With PBEsol, we obtain for tetragonal TiTaO<sub>4</sub> [I4<sub>1</sub>md] (remark: without LO-TO splitting) a highest zone-center phonon frequency of 719 cm⁻¹.
Calculations on triclinic ordered AgIn<sub>0.5</sub>Ga<sub>0.5</sub>Te<sub>0.5</sub>Se<sub>1.5</sub> [P1] with HISS yield a longitudinal speed of sound in a polycrystal of 3.630 km/s, a transverse speed of sound in a polycrystal of 1.772 km/s and an elastic Debye temperature of 196.0 K.
Calculations on monoclinic SrOBr [C2/m] with LDA yield a lowest optical phonon at the zone centre (negative if imaginary) of 64.05 cm⁻¹.
Calculations on orthorhombic CaIrFeGe<sub>2</sub> [F222] with PBEsol (remark: doubtful: it relaxed to a cell whose proportions differ from the given one's by over 8%) yield a net magnetic moment of 0.16 μB per atom.
With PBEsol, we obtain for tetragonal ordered Ba<sub>0.5</sub>Sr<sub>2.5</sub>MgAg<sub>2</sub> [I4/mmm] a volume of 31.1 Å³ per atom.
Calculations on SrNbNO2 [P4mm] with HSE06 yield a computed band gap of 3.25 eV. Experimentally, SrNbNO2 (alloy, I4/mcm) has a band gap of 1.9 eV (optical absorption edge).
With evGW@r2SCAN, we obtain for InGa3N4 [R3m] (+1.5% shear strain between [1-100] and [11-20]) a computed band gap of 1.79 eV. In the lab, InGa3N4 (alloy, P63mc) shows a band gap of 2.55 eV (film, 105 nm, 295 K, optical transmission).
Calculations on rhombohedral NaAsTe<sub>2</sub> [R-3m] with HSE06 yield a computed smallest direct gap of 1.576 eV.
Calculations on VO [P4/nmm] (+0.75% shear strain between [100] and [001]) with HSE06 (remark: doubtful: the cell may not be fully relaxed) yield a lowest optical phonon at the zone centre (negative if imaginary) of 36.74 cm⁻¹.
With PET-OMAD-S (machine-learned potential), we obtain for cubic KTaO<sub>3</sub> [Pm-3m] (strained +3.6% in shear between [110] and [001]) an energy relative to the unstrained cell of 4.771 meV/atom and a shear stress of 3.381 GPa.
Calculations on monoclinic RbVOBr<sub>2</sub>Cl<sub>2</sub> [C2] with SOGGA (remark: doubtful) yield a hole mass (harmonic mean over directions) of 3.408 m_e.
With PBEsol, we obtain for monoclinic ordered Mg<sub>0.25</sub>Cd<sub>0.25</sub>Zn<sub>0.5</sub>Te<sub>0.25</sub>Se<sub>0.75</sub> [Cm] (strained +1.5% in shear between [010] and [001]) a computed smallest direct gap of 1.116 eV.
Calculations on Ag2HgCl3I [P1] with PBEsol yield a bulk modulus of 15 GPa.
Calculations on CrB-type YGe [Cmcm] (-1.6% biaxial strain in the (001) plane) with r2SCAN yield a longest distance from Ge to its first shell of neighbours of 3.162 Å and a strain normal to the (001) plane of 1.016 %.
With PBEsol+SOC, we obtain for hexagonal MoVTe<sub>4</sub> [P-6m2] (-4.5% [1-100] uniaxial strain) a net magnetic moment of 0.16 μB per atom.
With r2SCAN, we obtain for orthorhombic MgZn<sub>2</sub>SeTe<sub>2</sub> [Imm2] a static dielectric constant of 9.3.
With HSE06, we obtain for monoclinic ordered Rb<sub>0.5</sub>K<sub>0.5</sub>TlBr<sub>2</sub> [P2/m] a mean distance from Br to its 6 nearest neighbours of 3.399 Å.
Calculations on Mn5HgS2Te4 [P3m1] with HSE06 (remark: not the ground state) yield a largest spin moment on one atom of 4.687 μB.
Calculations on ZrHfRu2 [P4/mmm] with r2SCAN yield a resistivity at 300 K of 6.6 μΩ cm.
Calculations on orthorhombic Ca<sub>2</sub>Rh<sub>3</sub>Ni<sub>2</sub>B<sub>4</sub> [Fmmm] with SevenNet-0 (machine-learned potential) yield a bulk modulus of 159 GPa.
With HSE06, we obtain for tetragonal Hf<sub>2</sub>Co [I4/mcm] a volume of 17.9 Å³ per atom.
Calculations on rhombohedral Pt<sub>3</sub>Te<sub>5</sub>Se [R3] with r2SCAN+SOC yield a computed band gap of 0.00 eV.
Calculations on trigonal ordered Mo<sub>0.5</sub>W<sub>1.5</sub>Ta [P-3m1] with HSE06 yield a density of states within about 0.2 eV of the Fermi level of 0.403 states/eV per atom.
Calculations on ZrRu2Si [Fm-3m] (-3% uniaxial strain along [001], other dimensions held) with BLYP yield an energy relative to the unstrained cell of 16.12 meV/atom and a uniaxial stress, positive in tension of -11.29 GPa.
With OFR2, we obtain for hexagonal InScAu<sub>2</sub>Si<sub>2</sub> [P-6m2] a volume of 18.1 Å³ per atom.
With MACE-MPA-0 (machine-learned potential), we obtain for Fe6BSi2 [P-62m] a volume of 10.4 Å³ per atom.
Calculations on tetragonal Bi<sub>2</sub>O<sub>2</sub>Se [I4/mmm] with r2SCAN yield a shear modulus (Hill average) of 27.45 GPa, a Young's modulus (Hill average) of 74.51 GPa, an elastic constant C11 of 168.1 GPa, an elastic constant C12 of 75.95 GPa and an elastic constant C13 of 45.54 GPa. When it is measured, the Young's modulus is 59.9 GPa.
With PBEsol+D3, we obtain for zinc-blende HgSe [F-43m] (under biaxial strain of +2% in the (110) plane) (remark: without LO-TO splitting) a highest zone-center phonon frequency of 135 cm⁻¹. Experiment gives unstrained HgSe (F-43m) a highest zone-centre phonon of 132 cm⁻¹ (far-infrared reflectivity).
With PET-MAD-S 1.6 (machine-learned potential), we obtain for trigonal In<sub>5</sub>GaAs<sub>3</sub>P<sub>3</sub> [P3m1] a bulk modulus of 61 GPa.
With PBEsol, we obtain for K3NaSe4O10 [Pm] (remark: without LO-TO splitting) a highest zone-center phonon frequency of 862 cm⁻¹.
Calculations on trigonal ordered Ti<sub>0.5</sub>Zr<sub>0.5</sub>SSe [P-3m1] (at p = 6 GPa) with r2SCAN+D3(BJ)+SOC yield a volume of 19.9 Å³ per atom.
Calculations on rhombohedral ordered Sn<sub>0.4</sub>Si<sub>0.1</sub>Ge<sub>0.5</sub> [R3m] (at p = 0.5 GPa) with PET-OMAD-S (machine-learned potential) yield a volume of 26.7 Å³ per atom.